Calculated properties

crystal & space group & case & theory & result & experiment \\
\hline
Ni₃B & Pnma, orthorhombic & external pressure of 12 GPa & r2SCAN meta-GGA & density of states within about 0.4 eV of the Fermi level 0.783 states/eV per atom & - \\
CuNaSe & P4/nmm, tetragonal & uniaxially strained by -1.2% along [110] & PET-MAD-S 1.6 (machine-learned potential) & lowest optical phonon at the zone centre (negative if imaginary) 65.39 cm⁻¹ & - \\
hexagonal BN & - & - & HSE06 hybrid DFT & calculated smallest direct gap 4.812 eV & BN (hexagonal (layered), P63/mmc): smallest direct gap 6.42 eV (film, 300 K, photocurrent excitation spectroscopy) \\
anti-Ruddlesden-Popper Ca4Sb2O & I4/mmm & - & DFT (PBEsol) & lowest optical phonon at the zone centre (negative if imaginary) 75.21 cm⁻¹ & - \\
Ni₂Co₄Rh & R3m, rhombohedral & (0001) in-plane biaxial strain of +1.5% & DFT (PBE) & density of states within about 0.2 eV of the Fermi level 1.279 states/eV per atom; spin polarisation near the Fermi level -65.24 %; largest spin moment on one atom 1.886 μB; energy relative to the unstrained cell 7.086 meV/atom; mean in-plane stress, positive in tension 6.271 GPa & - \\
Ni₂PdCoFe₆ & P4mm, tetragonal & uniaxially strained by +1.5% along [100] & DFT (PBEsol) & magnetic moment 1.91 μB/atom & - \\
Ag2Cu3NiSn2 & Amm2 & -1% biaxial strain in the (001) plane & DFT (PBEsol) & lattice constant a 4.326 Å; lattice constant b 5.455 Å; lattice constant c 10.18 Å; density 9.711 g/cm³; mean distance to the nearest neighbour 2.643 Å; shortest distance from Ni to its first shell of neighbours 2.635 Å & - \\
ZnCuO₂ & P3m1, trigonal & - & DFT (PBEsol) & transverse speed of sound in a polycrystal 2.120 km/s; elastic Debye temperature 317.7 K & - \\